Simulation summary

[DFT (r2SCAN)] Ag2Cr3SbS8 (space group R-3m, rhombohedral): rms displacement of S along c at 298 K = 0.086 Å, √⟨u_⊥c²⟩ of S at 298 K = 0.086 Å
[DFT (r2SCAN)] platinum silicide (PtSi) (space group Cmcm, orthorhombic): ħω_p,a = 4.0 eV, ħω_p,b = 3.7 eV, Drude plasma energy ħω_p in the c direction = 4.9 eV [observed: PtSi (Pnma): plasma energy = 3.69 eV (film, IR ellipsometry)]